Simulation summary

With HSE06, as a correction to r2SCAN+rVV10, we obtain for the (100) surface of PbMgI4 (space group P2/m) an ionization potential from the HSE06 hybrid functional of 6.27 eV and a HSE06 electron affinity of the most stable surface of 3.02 eV.
Calculations on tetragonal hafnium germanate(100) (space group I4_1/amd, #141) (atoms: as cut, against: GaAs) with HSE06, as a correction to r2SCAN yield an ionization potential from the HSE06 hybrid functional of 9.31 eV and a HSE06 electron affinity of 3.02 eV.
In experiments on Ga2O3 (C2/m), the electron affinity is 4 eV. With HSE06, as a correction to r2SCAN+rVV10, we obtain for monoclinic gallium oxide(010) an ionization potential from the HSE06 hybrid functional of 8.29 eV and a HSE06 electron affinity of 4.04 eV.
With HSE06, as a correction to r2SCAN+rVV10, we obtain for the (101) surface of BiScO4 (space group P2/c) (remark: about 1.3 eV less on a face of like energy) an ionization potential from the HSE06 hybrid functional of 8.01 eV and a HSE06 electron affinity of 5.38 eV.
In experiments on the (0001) surface of MoTe2 (P63/mmc), the ionisation energy is 4.9 eV ((0001) face, photoemission). In experiments on MoTe2 (P63/mmc), the electron affinity is 4.14 eV (film, 5.6 nm, UPS valence edge combined with the Tauc gap). With HSE06, as a correction to r2SCAN+rVV10, we obtain for 2H-molybdenum ditelluride(0001) (space group P6_3/mmc, #194) an ionization potential from the HSE06 hybrid functional of 5.08 eV and a HSE06 electron affinity of 3.89 eV.
With HSE06, as a correction to r2SCAN+rVV10, we obtain for monoclinic NaAlTe3(100) (space group P2_1/c, #14) an ionization potential from the HSE06 hybrid functional of 5.39 eV and a HSE06 electron affinity of 3.72 eV.
Calculations on cubic TiV2O4(100) (space group Fd-3m, #227) with HSE06, as a correction to r2SCAN+rVV10 (remark: about 1.1 eV more on a face of like energy) yield an ionization potential from the HSE06 hybrid functional of 3.64 eV and a HSE06 electron affinity of the most stable surface of 1.68 eV.
In experiments on Bi2Te3 (R-3m), the ionisation energy is 5.3 eV (photoemission threshold) and the electron affinity is 5.2 eV. Calculations on the (100) surface of Bi2Te3 (space group Pnma) with HSE06, as a correction to r2SCAN+rVV10 yield an ionization potential from the HSE06 hybrid functional of 4.80 eV and a HSE06 electron affinity of 4.11 eV.
Calculations on the (11-20) surface of MgZrO3 (space group R-3) with HSE06, as a correction to r2SCAN+rVV10 yield an ionization potential from the HSE06 hybrid functional of 8.39 eV and a HSE06 electron affinity of 2.17 eV.
With HSE06, as a correction to r2SCAN+rVV10, we obtain for 2H-silver cobalt oxide(10-10) (space group P6_3/mmc, #194) (against: water) an ionization potential from the HSE06 hybrid functional of 6.45 eV and a HSE06 electron affinity of 3.69 eV.
Calculations on tetragonal Ga2SiSe(110) (space group I-42d, #122) with HSE06, as a correction to r2SCAN+rVV10 (remark: about 0.5 eV less on a face of like energy) yield an ionization potential from the HSE06 hybrid functional of 5.37 eV and a HSE06 electron affinity of 3.57 eV.
Calculations on the (010) surface of LiCdAsO4 (space group Cmcm) with HSE06, as a correction to r2SCAN+rVV10 (remark: about 1.7 eV less on a face of like energy) yield an ionization potential from the HSE06 hybrid functional of 9.09 eV and a HSE06 electron affinity of the most stable surface of 5.09 eV.
Calculations on cubic KBaBiWO6(100) (space group F-43m, #216) (against: GaAs) with HSE06, as a correction to r2SCAN+rVV10 (remark: about 1.9 eV more on a face of like energy; a learned potential puts a cut that couldn't be used 0.07 J/m² lower; the crystal distorts in a learned potential) yield an ionization potential from the HSE06 hybrid functional of 3.99 eV and a HSE06 electron affinity of 1.01 eV.
With HSE06, as a correction to r2SCAN+rVV10, we obtain for tetragonal Zn2GeTe4(101) (space group I-42m, #121) an ionization potential from the HSE06 hybrid functional of 5.47 eV and a HSE06 electron affinity of the most stable surface of 4.41 eV.
With HSE06, as a correction to r2SCAN+rVV10, we obtain for the (001) surface of K2CuNbSe4 (space group Fddd) an ionization potential from the HSE06 hybrid functional of 5.16 eV and a HSE06 electron affinity of the most stable surface of 2.65 eV.
Calculations on the (100) surface of MnAl2O4 spinel (space group Fd-3m) with HSE06, as a correction to r2SCAN+U+rVV10 yield an ionization potential from the HSE06 hybrid functional of 5.65 eV and a HSE06 electron affinity of the most stable surface of 1.04 eV.